* hexagonal-diamond Ge in P63/mmc: DFT-PBEsol volume 23 Å³/atom [lab value: Ge (Fd-3m): volume = 22.64 Å³/atom (298 K, diffraction)]
* indium gallium nitride (In3Ga5N8) in Pm, biaxially strained by +1% in the (001) plane: MACE-MPA-0 (machine-learned potential) volume 13 Å³/atom
* In4Al2N5P in Cm, +2.4% biaxial strain in the (001) plane: PET-OMAD-S (machine-learned potential) volume 15 Å³/atom
* LaSc2AlN4 in I-4m2: PET-MAD-S 1.6 (machine-learned potential) volume 13 Å³/atom
* InGaPAs in Pmm2, +0.5% biaxial strain in the (100) plane: DFT-PBE volume 25 Å³/atom
* hafnium zirconium titanium oxide (HfZr2TiO8) in Pm, uniaxially strained by +0.5% along [001]: PET-MAD-S 1.6 (machine-learned potential) volume 20 Å³/atom
* GeSi2O6 in C2, +0.5% biaxial strain in the (010) plane: PET-OMat-S+D3(BJ) (machine-learned potential) volume 13 Å³/atom
* antifluorite K2Te, external pressure of 2 GPa: PET-OMAD-S (machine-learned potential) volume 39 Å³/atom [lab value: K2Te (Fm-3m) at ambient pressure: volume = 45.15 Å³/atom (diffraction)]